{"compound": "Ge4CSi3", "space_group": "P3m1", "method": "DFT (PBE)", "density [g/cm3]": 4.137, "average nearest-neighbour interatomic distance [Å]": 2.269, "unit-cell edge length a [Å]": 3.779, "unit cell dimension c [Å]": 12.55, "mean Ge–neighbor distance (4 nearest neighbors) [Å]": 2.360, "mean C–neighbor distance (4 nearest neighbors) [Å]": 2.189}
{"compound": "Nb3O7F", "space_group": "Cmmm", "experiment": "density = 4.37 g/cm³ (orthorhombic, calculated from X-ray cell), a = 20.679, b = 3.834, c = 3.926 Å (orthorhombic Nb3O7F, Cmmm setting, powder XRD, on the paper's own axes)", "method": "DFT (PBE)", "density [g/cm3]": 5.026, "average nearest-neighbour interatomic distance [Å]": 1.979, "unit-cell edge length a [Å]": 6.505, "length of lattice vector b [Å]": 10.78, "unit cell dimension c [Å]": 3.862, "mean Nb–neighbor distance (6 nearest neighbors) [Å]": 2.018}